First-principles data

At the M06-SX level, HfRbBr3 (P63/mmc, No. 194) shows a calculated band gap of 0.0 eV. According to PBEsol+DMFT, MnAg2MgO4 (P2/m, No. 10) has a calculated band gap of 1.5 eV. At the HSE06+D3(BJ) level, YHCl2 (P63/mmc, No. 194) shows a calculated band gap of 5.3 eV. According to HSE06, kesterite copper zinc tin sulphide (+0.8% biaxial strain in the (110) plane) has a calculated band gap of 1.5 eV. According to LDA, Hf2ZrSn2Se10 (P-3m1) (+1% biaxial strain in the (0001) plane) has a calculated band gap of 0.3 eV. According to LDA+U, TcNa2RbO4 (I-4, No. 82) has a calculated band gap of 0.6 eV. At the HSE06+D3(BJ) level, Sn2HfS4Se2 (P-3m1, No. 164) shows a calculated band gap of 1.6 eV. According to HISS, Sn2AgNi3Sb (Cm, No. 8) (+3% biaxial strain in the (100) plane, other dimensions held) has a calculated band gap of 0.0 eV. According to HSE06, InCrO4 (P-3m1, No. 164) has a calculated band gap of 3.2 eV. At the DD-r²SCANH level, NaZrPO5 (C2/c) (+1.2% biaxial strain in the (001) plane) shows a calculated band gap of 7.4 eV. At the AM05 level, Ca2Co2Cu (Immm) (spins 120° spiral) shows a calculated band gap of 0.0 eV. At the r²SCAN-L level, Cu2Yb (Fd-3m, No. 227) (remark: 4f levels left out) shows a calculated band gap of 0.0 eV. According to PBEsol, BST 50/50 (BaSrTi2O6) (P4/mmm, No. 123) (+1.6% biaxial strain in the (001) plane) has a calculated band gap of 1.7 eV. As measured, BaSrTi2O6 (alloy, Pm-3m) has a band gap of 3.46 eV (film, optical absorption edge). At the HSEsol level, Li2CdGeS3Se (Cm) shows a calculated band gap of 3.0 eV. At the PBEsol level, Ti3Au2In (P4/mmm) (at 16 GPa) shows a calculated band gap of 0.0 eV. At the rev-vdW-DF2 level, Ag3Na3As2 (R-3m, No. 166) shows a calculated band gap of 0.3 eV. According to HSE06+D3(BJ), C2H4N4 (P21/c, No. 14) (at 0.5 GPa) has a calculated band gap of 6.2 eV. According to LDA, Cu5MnAs (P4/mmm, No. 123) has a calculated band gap of 0.0 eV. According to LDA, Pb5SSe3Te (I4mm) has a calculated band gap of 0.5 eV. At the BEEF-vdW level, C6HF5O (Cc, No. 9) (-3% uniaxial strain along [100], other dimensions held) shows a calculated band gap of 3.0 eV. According to PBEsol+DMFT, Sn2MnZr6 (P-62m, No. 189) (at 2 GPa) has a calculated band gap of 0.0 eV. According to HSE06, FeRu2LaO6 (R3, No. 146) (+2.4% biaxial strain in the (0001) plane, other dimensions held) has a calculated band gap of 0.0 eV. At the rev-vdW-DF2 level, Bi2In2Se5 (P-3m1, No. 164) shows a calculated band gap of 0.0 eV. According to HSE06, CuBSSe (Cc) (at 8 GPa) has a calculated band gap of 2.2 eV.